Simulation summary

Calculations on TaW2Ti2 [I4/mmm] with MACE-MPA-0 (machine-learned potential) yield a mean atomic volume of 17 Å3/atom.

With optB88-vdW, we obtain for orthorhombic Ca4Au4Bi3As (calcium gold bismuth arsenide) [Imm2] a mean atomic volume of 26 Å3/atom.

With PET-OMAD-S (machine-learned potential), we obtain for CaS3 [Aea2] a mean atomic volume of 21 Å3/atom.

Calculations on B2 RuTi [Pm-3m] with r2SCAN yield a mean atomic volume of 14 Å3/atom. As measured, it has a volume of 14.42 Å³/atom (diffraction).